rSCAN predicts that osbornite (TiN) (remark: without LO-TO splitting) has a top zone-centre optical mode of 518 1/cm.
Measurements on InN (F-43m) find a highest zone-centre phonon of 457 cm⁻¹ (film, Raman scattering). PET-OMat-S (machine-learned potential) gives w-InN (uniaxial strain ∥ [0001]: +3%, transverse dimensions constant) (remark: without LO-TO splitting) a top zone-centre optical mode of 508 1/cm.
GGA-PBE predicts that tetragonal Bi1 Ca4 O1 P1 [I4mm, No. 107] (with the lattice vectors of Ca4AsBiO) (remark: without LO-TO splitting) has a top zone-centre optical mode of 337 1/cm.
In the lab, HgS (P3221) shows a highest zone-centre phonon of 342 cm⁻¹ (Raman and infrared spectroscopy). PET-OMat-S+D3(BJ) (machine-learned potential) predicts that cinnabar (HgS) (remark: without LO-TO splitting) has a top zone-centre optical mode of 320 1/cm.
As measured, TiO2 (I41/amd) has a highest zone-centre phonon of 639 cm⁻¹ (anatase, powder, Raman). DFT-LDA gives anatase (TiO2) (remark: without LO-TO splitting) a top zone-centre optical mode of 637 1/cm.
When Ca1 Si2 (layered Zintl phase, R-3m) is measured, the highest zone-centre phonon is 415 cm⁻¹ (powder, Raman spectroscopy). r²SCAN predicts that cubic Ca1 Si2 [P4132, No. 213] (remark: without LO-TO splitting) has a top zone-centre optical mode of 455 1/cm.
PET-OMat-S (machine-learned potential) gives orthorhombic Co2 Pt1 Si6 [Immm, No. 71] (remark: without LO-TO splitting) a top zone-centre optical mode of 396 1/cm.
MACE-MPA-0 (machine-learned potential) gives tetragonal N4 Ta3 W3 [P4mm, No. 99] (remark: without LO-TO splitting) a top zone-centre optical mode of 445 1/cm.
In experiments on SiC (3-layer polytype, F-43m) at ambient pressure, the highest zone-centre phonon is 795 cm⁻¹ (Raman). GGA-PBE predicts that 2H-SiC (P = 15 GPa) (remark: without LO-TO splitting) has a top zone-centre optical mode of 877 1/cm.
rigid-ion Morse (force field) gives monoclinic O4 Si1 Ti1 [P2, No. 3] (uniaxially strained by -3% along [001]) (remark: without LO-TO splitting) a top zone-centre optical mode of 1025 1/cm.
Experiment gives MgF2 (rutile, P42/mnm) a highest zone-centre phonon of 511.2 cm⁻¹ (single crystal, 300 K, Raman spectroscopy). rSCAN predicts that fluorite MgF2 [Fm-3m, No. 225] (remark: without LO-TO splitting) has a top zone-centre optical mode of 418 1/cm.
GGA-PBEsol gives trigonal Al2 In1 O6 Sc1 [P-3m1, No. 164] (remark: without LO-TO splitting) a top zone-centre optical mode of 773 1/cm.